Computed values

Calculations on rhombohedral PrZnPO with GW (G0W0@r2SCAN) (remark: 4f levels left out) yield a theoretical VBM–CBM gap of 2.1 eV.

With r²SCAN, we obtain for monoclinic Lu$_4$SiAsSe$_2$ (P2/m, No. 10) a theoretical VBM–CBM gap of 0.0 eV.

With HSE06, we obtain for orthorhombic LaP$_5$O$_{14}$ (Pmna, No. 53) a theoretical VBM–CBM gap of 7.5 eV.

With HSE06, we obtain for tetragonal Cu$_2$GaAlTe$_4$ (I-4, No. 82) a theoretical VBM–CBM gap of 1.6 eV. As measured, Cu2GaAlTe4 (alloy, I-42d) has a band gap of 1.42 eV (nanostructure).

With r²SCAN, we obtain for orthorhombic YAsS (Pnma, No. 62) a theoretical VBM–CBM gap of 0.5 eV.

Calculations on CaFeF5 (P21/c) with r2SCAN+U yield a theoretical VBM–CBM gap of 3.8 eV.

With r2SCANh, we obtain for La2Ti2O7 (P21) a theoretical VBM–CBM gap of 4.2 eV. As measured, it has an optical gap of 4.0 eV.

With r²SCAN, we obtain for orthorhombic K$_2$Na$_2$Ca$_2$Hg$_2$BiSbAs$_2$ (Pmn2$_1$, No. 31) a theoretical VBM–CBM gap of 0.2 eV.

Calculations on orthorhombic Be$_3$AlPSe$_3$ (Pmc2$_1$, No. 26) with HSE06 yield a theoretical VBM–CBM gap of 3.5 eV.

With HSE06, we obtain for CuAu-I ordered In$_{0.5}$Ga$_{0.5}$As a theoretical VBM–CBM gap of 0.7 eV. When In0.5Ga0.5As (alloy, F-43m) is measured, the band gap is 0.81 eV.

Calculations on tetragonal NdDyBiO$_4$Cl (P4mm, No. 99) with HSE06 (remark: 4f levels left out) yield a theoretical VBM–CBM gap of 3.0 eV.

Calculations on tetragonal TlCuS (P4/nmm, No. 129) with HSE06 yield a theoretical VBM–CBM gap of 0.7 eV.

Calculations on AuGaO2 (P63/mmc) with HSE06 yield a theoretical VBM–CBM gap of 1.1 eV.

With HSE06, we obtain for tetragonal ordered Cd$_{0.5}$Zn$_{0.5}$S (P-4m2, No. 115) a theoretical VBM–CBM gap of 2.6 eV.

With HSE06, we obtain for baddeleyite-type TiO$_2$ (P2$_1$/c, No. 14) a theoretical VBM–CBM gap of 3.9 eV. Experimentally, TiO2 (anatase, I41/amd) has a band gap of 3.29 eV.

Calculations on hexagonal BeO (P6$_3$mc, No. 186) with an optimally tuned hybrid yield a theoretical VBM–CBM gap of 11.4 eV. Experimentally, BeO (wurtzite, P63mc) has a band gap of 10.6 eV.

Calculations on hexagonal Pb$_3$Cd$_2$O$_8$ (P6$_3$mc, No. 186) with HSE06 yield a theoretical VBM–CBM gap of 1.2 eV.

With r²SCAN, we obtain for triclinic GaAl$_2$SI$_5$ (P-1, No. 2) a theoretical VBM–CBM gap of 3.2 eV.

Calculations on monoclinic ordered Hf$_{0.5}$Zr$_{0.5}$O$_2$ (P2/c, No. 13) with HSE06 yield a theoretical VBM–CBM gap of 6.1 eV.

With r2SCAN+rVV10, we obtain for Cr2Te2Se (R-3m) a theoretical VBM–CBM gap of 0.5 eV.

With HSE06, we obtain for orthorhombic CuPd$_3$O$_4$ (Pmna, No. 53) a theoretical VBM–CBM gap of 1.8 eV.

Calculations on MgHgO2 (R-3m) with HSE06 yield a theoretical VBM–CBM gap of 3.3 eV.

With HSE06, we obtain for Os4Ga2Al2Ge3 (P-4c2) a theoretical VBM–CBM gap of 1.3 eV.

Calculations on tetragonal CaO$_2$ (I4/mmm, No. 139) with HSE06 yield a theoretical VBM–CBM gap of 5.0 eV.

Calculations on tetragonal YRe$_2$Si$_2$ (I4/mmm, No. 139) with r²SCAN yield a theoretical VBM–CBM gap of 0.0 eV.

Calculations on trigonal Ta$_3$NbMo$_2$C$_2$N$_4$ (P3m1, No. 156) with r²SCAN yield a theoretical VBM–CBM gap of 0.0 eV.

With r2SCAN+U, we obtain for monoclinic LiNiO$_2$ (C2/m, No. 12) a theoretical VBM–CBM gap of 0.6 eV. Measurements on LiNiO2 (R-3m) find a band gap of 0.4 eV (powder).

With HSE06, we obtain for tetragonal ordered Hg$_{0.75}$Cd$_{0.25}$S (I-42m, No. 121) a theoretical VBM–CBM gap of 0.8 eV.

With r²SCAN, we obtain for ScGeSbTe4 (Pnma) a theoretical VBM–CBM gap of 0.5 eV.

With G0W0 with spin-orbit coupling, we obtain for rhombohedral ThMo$_6$Se$_8$ (R-3, No. 148) a theoretical VBM–CBM gap of 0.9 eV.

With DD-r2SCANH with spin-orbit coupling, we obtain for rhombohedral Cs$_4$Sr$_4$(AsO$_3$)$_3$(BO$_3$) (R3, No. 146) a theoretical VBM–CBM gap of 6.7 eV.

Calculations on InBi2K2RbS6 (P-3m1) with r2SCAN+rVV10 yield a theoretical VBM–CBM gap of 1.9 eV.